When unstrained Si (diamond, Fd-3m) is measured, the highest zone-centre phonon is 519.5 cm⁻¹ (Raman).
Task: estimate the PBE result for silicon-XII (+2% biaxial strain parallel to (0001)) (remark: without LO-TO splitting).
Answer: maximum zone-center phonon frequency (no LO-TO splitting) 446 cm^-1

Q: What does rev-vdW-DF2 give for WVS4 (space group P-6m2) (remark: without LO-TO splitting)?
A: The maximum zone-center phonon frequency (no LO-TO splitting) is 422 cm^-1.

Q: What does PET-OMat-S (machine-learned potential) give for RuNiAl4 (space group R-3m) (remark: without LO-TO splitting)?
A: The maximum zone-center phonon frequency (no LO-TO splitting) is 307 cm^-1.

Experimentally, Sn (beta-Sn, body-centred tetragonal, I41/amd) has a highest zone-centre phonon of 125.1 cm⁻¹ (300 K, Raman scattering).
Q: What does PBEsol give for hexagonal diamond Sn (space group P63/mmc) (remark: without LO-TO splitting)?
A: The maximum zone-center phonon frequency (no LO-TO splitting) is 189 cm^-1.